First-principles data

alpha-GeSe (Pnma), sheet, 3 layers / DFT-LDA (remark: doubtful) / harmonic mean of the directional hole effective masses 0.236 m0
hexagonal Pt$_2$Si$_3$ (P6$_3$/mmc, no. 194), (0001)-oriented surface, 18.0 Å thin film / GGA-PBEsol / surface energy σ 1.33 J/m^2
trigonal TiMoC (P3m1, no. 156), (11$\bar{2}$0)-oriented surface, 6.0 Å thin film / GGA-PBEsol / DOS within ~0.2 eV of E$_F$ 0.877 states/eV per atom
monoclinic Ba$_2$SrTi$_3$O$_9$ (Pm, no. 6), Sc-on-Ti substitution (site 1 of 2), on 1 of 6 sublattice sites / GGA-PBE / ΔE$_{sub}$ 1.34 eV
monoclinic WMo$_2$ (C2/m, no. 12) / GGA-PBEsol / lattice parameter a 9.414 Å / lattice parameter b 4.438 Å / cell length c 5.433 Å / density 13.46 g cm⁻³ / average nearest-neighbor distance 2.715 Å / conventional unit cell angle β 125.2 deg
alpha-quartz GeO2 (P3221), (0001) surface, 9.5 Å film / PBE+D3 / CBM depth below vacuum 4.98 eV
CuAl2-type Ta$_2$Ni (I4/mcm, no. 140), (101)-oriented surface, 7.5 Å thin film / GGA-PBE (remark: doubtful: it includes the strain energy of another functional's geometry) / surface energy σ 2.97 J/m^2
orthorhombic W$_3$Ag (Cmmm, no. 65), (010)-oriented surface, 8.8 Å thin film / PW91 (remark: doubtful: it includes the strain energy of another functional's geometry) / surface energy σ 2.26 J/m^2
CsInI2 (P-3m1) / PET-OMAD-S (machine-learned potential) / atomic volume 46.7 A^3/atom
orthorhombic Zr$_4$CN (Cmmm, no. 65) / GGA-PBEsol / lowest zone-centre optic mode frequency (negative when imaginary) 60.48 1/cm
2H-NbSe2 (P63/mmc) / r²SCAN+D3(BJ) / atomic volume 21.7 A^3/atom [experiment: volume = 21.44 Å³/atom (diffraction)]
bcc indium, substitutional Cd dopant, on 1 of 32 sublattice sites / PET-OMat-S (machine-learned potential) / ΔE$_{sub}$ 0.08 eV
Nb2MoCN2 (P-6m2), (11-20) facet, 5.9 Å film / r²SCAN (remark: doubtful: it includes the strain energy of another functional's geometry) / surface energy σ 2.81 J/m^2
NiRu (P4/mmm), (101) surface, 12.7 Å film / SevenNet-l3i5 (machine-learned potential) / surface energy σ 1.89 J/m^2
SnGe2Si3N8 (Pm), neutral N vacancy (site 1 of 8), 28-atom cell, from the pure elements / DFT-LDA (remark: doubtful: it includes the strain energy of another functional's geometry) / defect formation enthalpy ΔH$_f$ 4.39 eV
tetragonal hafnium silicate (HfSiO$_4$) (I4$_1$/amd, no. 141), (110)-oriented surface, 4.6 Å thin film / PW91 (remark: doubtful: it includes the strain energy of another functional's geometry) / surface energy σ 1.20 J/m^2
tetragonal LaPdGa$_3$ (I$\bar{4}$m2, no. 119), neutral vacant La site, 25-atom cell, μ$_i$ = μ$_i$(pure element) / DFT-LDA / defect formation enthalpy ΔH$_f$ 4.37 eV
α-titanium, (10$\bar{1}$0)-oriented surface, 5.1 Å thin film / GGA-PBEsol / DOS within ~0.2 eV of E$_F$ 2.124 states/eV per atom
orthorhombic TiMo$_4$ (Fmmm, no. 69), (010)-oriented surface, 6.8 Å thin film / GGA-PBE / DOS within ~0.2 eV of E$_F$ 1.209 states/eV per atom
wulfenite (PbMoO4) (I41/a), (001) surface, 15.4 Å film / HSE06@PBE / CBM depth below vacuum 3.94 eV
LaCoSi, (100) film, about 8 Å thick (on the ordered crystal's own axes), with Sn for the outermost Si / GGA-PBEsol / DOS within ~0.2 eV of E$_F$ 0.629 states/eV per atom
Mg3La3Tl2Ga (P-6) / PBE+D3(BJ) (remark: doubtful: it includes the strain energy of another functional's geometry) / formation energy from the elements -0.42 eV/atom
monoclinic Pb$_4$Hf$_3$ZrS$_{12}$ (Pm, no. 6) / GGA-PBE / electron effective mass 0.69 m0
HfTaCr4N6 (P3m1), Ru substituting for Cr (site 2 of 4), 8.33% Ru / HSEsol (remark: not the ground state) / net magnetic moment of the simulation cell (spin only) 26.68 Bohr magnetons / largest local spin magnetic moment μ$_{spin}$ 2.441 Bohr magnetons
1T-iridium ditelluride, sheet, 3 ML / GGA-PBE / work function Φ 4.77 eV [experiment: IrTe2 (P-3m1): work function = 5.3 eV (single crystal, (001) face, 298 K, photoemission secondary-electron edge)]
rhombohedral Zr$_2$W$_2$C$_3$ (R3m, no. 160) / DFT-LDA / DOS within ~0.4 eV of E$_F$ 0.390 states/eV per atom
monoclinic WTaSeTe$_3$ (Pm, no. 6) / WC / DOS within ~0.4 eV of E$_F$ 0.428 states/eV per atom
GaAlNAs (R3m), (11-20) surface, 5.3 Å film / GGA-PBEsol / ionization potential 4.84 eV
rhombohedral SiGe (R$\bar{3}$m, no. 166), (10$\bar{1}$0)-oriented surface, 6.9 Å thick hydrogen-passivated film / HSE06@PBE / calculated bandgap energy 2.16 eV [experiment: Si0.5Ge0.5 (alloy, amorphous): optical gap = 1.43 eV (film, hydrogenated a-Si,Ge:H, about 50 at.% Ge, magnetron sputtered, Tauc plot)]
trigonal MgLaGa (P31m, no. 157), Li-on-Mg substitution, on 1 of 9 sublattice sites / GGA-PBEsol / DOS within ~0.4 eV of E$_F$ 0.527 states/eV per atom
CdInGaSe4 (I-4) / MACE-MPA-0+D3(BJ) (machine-learned potential) / formation energy from the elements -0.61 eV/atom
trigonal InGaSb$_2$ (P3m1, no. 156), (11$\bar{2}$0)-oriented surface, 6.8 Å thin film / SCAN / CBM depth below vacuum 4.43 eV